First-principles data

Calculations on copper manganese hafnium sulfide (Cu₂MnHfS₄) (space group R3̄m) with r²SCAN+rVV10 (remark: the magnetic order is undecided) yield a largest local moment of 4.32 Bohr magnetons, a μ0M of 0.40 T, an absolute DOS spin polarization at EF of 20 % and an energy of the lowest non-ferromagnetic order relative to the ferromagnetic state of 0.0 meV per magnetic atom.
With r²SCAN+rVV10, we obtain for SbAsSe₄ (space group P2₁/c) a magnetization M of 0.00 μB per atom.
Calculations on the (010) surface of SbN (antimony nitride) (space group Pca2₁) with r²SCAN yield an E_surf of 0.05 J m⁻².
Calculations on calcium hafnium ruthenium oxide (Ca₂HfRuO₆) (space group Cc) with r²SCAN yield a ΔHf of -2.85 eV per atom.
With r²SCAN, we obtain for intermetallic Ti₂NiBe (space group Pmmn) a ΔHf of -0.24 eV per atom.
With r²SCAN, we obtain for copper cadmium gold sulfide (CuCd₂AuS₄) (space group Cmmm) a magnetization M of 0.00 μB per atom.
Calculations on WIr3Si4 (space group P21/m) with r²SCAN yield a ρ of 12.84 g/cc, a cohesive energy (E_coh) of 6.59 eV per atom and an electronic DOS g(EF) of 0.328 per eV per atom.
With HSE, we obtain for tin rhenium chloride (SnReCl₆) (space group P3̄) a calculated energy band gap of 2.43 eV.
With r²SCAN, we obtain for the (10-13) surface of RbAu (space group P63/mmc) an E_surf of 0.22 J m⁻².
Calculations on monoclinic CuMnO₂ with r²SCAN yield a ρ of 5.46 g/cc, a decomposition energy (negative if stable) of -9 meV atom⁻¹ and a cohesive energy (E_coh) of 4.72 eV per atom. Experimentally, it has a density of 5.3 g/cm³ (crednerite).
Calculations on Zr3Se5 (space group R-3m) with r²SCAN+rVV10 yield a magnetization M of 0.00 μB per atom.
Calculations on NiSb3O6 (space group P42) with r²SCAN+U+rVV10 yield a ρ of 5.56 g/cc and a decomposition energy (negative if stable) of 89 meV atom⁻¹.
With r²SCAN, we obtain for the (110) surface of MnCoB (space group Pnma) an E_surf of 2.70 J m⁻².
Calculations on zirconium molybdenum oxide (Zr₂MoO₇) (space group C2/c) with r²SCAN+rVV10 yield a magnetization M of 0.00 μB per atom.
Calculations on copper niobium oxide (CuNbO₄) (space group C2/m) with r²SCAN yield a magnetization M of 0.00 μB per atom.
With r²SCAN+U, we obtain for CuSiO₃ (copper metasilicate) (space group Cmc2₁) a V/N of 11.7 Å³ per atom. When CuSiO3 (R-3) is measured, the volume is 15.50 Å³/atom (diffraction).